Simulation summary

| Compound | Symmetry | System | Functional | Result | experiment |
|---|---|---|---|---|---|
| Sc$_4$Ag$_2$HgAl | R$\bar{3}$m, no. 166 | - | DFT-r2SCAN | density of states within about 0.2 eV of the Fermi level 0.706 states/eV per atom; shear modulus (Hill average) 33.93 GPa; Young's modulus (Hill average) 90.09 GPa; elastic constant C11 149.9 GPa; elastic constant C12 63.19 GPa; elastic constant C13 48.83 GPa | - |
| Ta$_5$Cr$_3$ | P4/mmm, no. 123 | lattice parameters set to Ta$_5$Mo$_3$ values | OFR2 | density of states within about 0.2 eV of the Fermi level 1.302 states/eV per atom | - |
| Ir3Si | I4/mcm | -3% biaxial strain in the (110) plane, other dimensions held | DFT-PBEsol | density of states within about 0.2 eV of the Fermi level 0.509 states/eV per atom; energy relative to the unstrained cell 66.24 meV/atom; mean in-plane stress, positive in tension -27.57 GPa | - |
| TaSn | I4/mmm, no. 139 | - | OFR2 | density of states within about 0.2 eV of the Fermi level 0.770 states/eV per atom; mean Fermi velocity 3.803 10⁵ m/s | - |
| AuAgPdSn | Ama2, no. 40 | - | r2SCAN+rVV10 | density of states within about 0.2 eV of the Fermi level 0.371 states/eV per atom | - |
| Mo$_2$IrAg$_2$Pt$_3$ | Pmm2, no. 25 | -3% [001] uniaxial strain, lateral dimensions fixed | DFT (LDA) | density of states within about 0.2 eV of the Fermi level 0.897 states/eV per atom | - |
| UOs2 | Fd-3m | - | PBEsol+U | density of states within about 0.2 eV of the Fermi level 1.974 states/eV per atom; spin polarisation near the Fermi level 11.71 %; largest spin moment on one atom 1.130 μB | - |
| UCo$_4$Sn | F$\bar{4}$3m, no. 216 | uniaxial [111] strain of +1% | DFT-r2SCAN | density of states within about 0.2 eV of the Fermi level 1.089 states/eV per atom; energy relative to the unstrained cell 0.846 meV/atom; uniaxial stress, positive in tension 1.960 GPa | - |
| D019 Fe$_3$Ga | - | uniaxial [0001] strain of -1% | DFT-r2SCAN | density of states within about 0.2 eV of the Fermi level 0.511 states/eV per atom; spin polarisation near the Fermi level -31.50 %; largest spin moment on one atom 2.494 μB | unstrained Fe3Ga (Fm-3m): ordered moment 1.7 μB (for Fe) |
| Hf | Pm-3n | - | DFT-HSE06 | density of states within about 0.2 eV of the Fermi level 1.531 states/eV per atom | - |
| PdAl$_2$ | Fm$\bar{3}$m, no. 225 | -0.5% isotropic strain within the (110) plane | DFT-HSE06 | density of states within about 0.2 eV of the Fermi level 0.327 states/eV per atom; mean Fermi velocity 12.46 10⁵ m/s; energy relative to the unstrained cell 0.544 meV/atom; mean in-plane stress, positive in tension -1.024 GPa | - |
| beta1-trinickel silicide | - | -2% isotropic strain within the (110) plane | MS-PBEl | density of states within about 0.2 eV of the Fermi level 0.533 states/eV per atom; mean Fermi velocity 1.684 10⁵ m/s; energy relative to the unstrained cell 12.13 meV/atom; mean in-plane stress, positive in tension -9.538 GPa | - |
| SnReSe4 | P2/m | - | rev-vdW-DF2 | density of states within about 0.2 eV of the Fermi level 0.657 states/eV per atom; spin polarisation near the Fermi level 18.08 %; largest spin moment on one atom 0.762 μB | - |
| Ta$_6$FeBi$_2$ | P$\bar{6}$2m, no. 189 | - | DFT-HSE06 | density of states within about 0.2 eV of the Fermi level 0.476 states/eV per atom | - |
| Hf4Zr2FeAs2 | Amm2 | -3% uniaxial strain along [010], other dimensions held | DFT (LDA) | density of states within about 0.2 eV of the Fermi level 0.920 states/eV per atom | - |
| CaAuZn$_2$Ga | I4mm, no. 107 | lattice parameters set to SrAuZn$_2$Ga values | PBEsol+D3(BJ) | density of states within about 0.2 eV of the Fermi level 0.467 states/eV per atom | - |
| Ta$_3$Pd | Cmmm, no. 65 | at 8 GPa | TPSS | density of states within about 0.2 eV of the Fermi level 0.920 states/eV per atom; mean Fermi velocity 4.142 10⁵ m/s | - |
| Mg$_7$Pb | P$\bar{6}$m2, no. 187 | - | DFT-r2SCAN | density of states within about 0.2 eV of the Fermi level 0.417 states/eV per atom | - |
| Fe$_4$Ti$_3$Si | Im$\bar{3}$m, no. 229 | - | TASK | density of states within about 0.2 eV of the Fermi level 0.099 states/eV per atom | - |
| Ta$_5$V$_2$ | R$\bar{3}$m, no. 166 | - | DFT (LDA) | density of states within about 0.2 eV of the Fermi level 1.491 states/eV per atom | - |
| BaMgCu$_2$P$_2$ | P$\bar{3}$m1, no. 164 | - | DFT-HSE06 | density of states within about 0.2 eV of the Fermi level 0.027 states/eV per atom | - |
| Mg$_6$SnSiO$_2$ | P4/mmm, no. 123 | - | LAK | density of states within about 0.2 eV of the Fermi level 0.061 states/eV per atom | - |
| Sn$_3$Si$_2$ | R$\bar{3}$m, no. 166 | +2% isotropic strain within the (0001) plane | DFT-PBEsol | density of states within about 0.2 eV of the Fermi level 0.046 states/eV per atom; energy relative to the unstrained cell 8.205 meV/atom; mean in-plane stress, positive in tension 2.264 GPa | - |
| InTiTe$_2$ | P4/mmm, no. 123 | - | mBEEF | density of states within about 0.2 eV of the Fermi level 0.388 states/eV per atom; mean Fermi velocity 6.430 10⁵ m/s; spin polarisation near the Fermi level 38.72 %; largest spin moment on one atom 1.640 μB | - |